First-principles data

Task: estimate the PET-MAD-S 1.6 (machine-learned potential) result for wurtzite GaP.
Answer: cell volume per atom 20 Å^3/atom
Experiment gives GaP (F-43m) a volume of 20.24 Å³/atom (diffraction).